Calculated properties

compound, space group, case, measured, theory, remark, result
Sc2As, P4/nmm, -, -, DFT (PBEsol), -, enthalpy of formation -1.04 eV per atom
Ti6Ga2C, P4/mmm, uniaxial strain ε = -1% along [001], -, DFT (r2SCAN), -, lowest q = 0 optical phonon frequency ν_opt (minus sign if imaginary) 142.1 1/cm
EuAg4Sb2, R-3m, -, "volume = 22.72 Å³/atom (295 K, diffraction)", DFT (PBEsol), -, mean atomic volume 21.5 Å3/atom
ordered Ga0.5In0.5As0.75Sb0.25, Fmm2, -, -, MACE-MPA-0 (machine-learned potential), -, enthalpy of formation -0.23 eV per atom
InAl2P3, P3m1, at 3 GPa, -, DFT (PBEsol), without LO-TO splitting, ω_max(Γ) 455 1/cm
RbPbTlBr6, P312, +0.75% (11-20) biaxial strain, -, PBEsol+D3, doubtful: it relaxed to a cell whose proportions differ from the given one's by over 8%, mean atomic volume 35.9 Å3/atom
Mg2Zr2Li, I4/mmm, -, -, hybrid DFT (HSE06), doubtful: it relaxed to a cell whose proportions differ from the given one's by over 8%, DOS within ~0.2 eV of EF 0.603 states/eV per atom; Voigt–Reuss–Hill shear modulus 37.55 GPa; aggregate Young's modulus Y (VRH) 92.74 GPa; c11 97.13 GPa; c12 41.28 GPa; c13 43.91 GPa
RbN3, P4/mmm, -, -, hybrid DFT (HSE06), -, calculated Eg 5.06 eV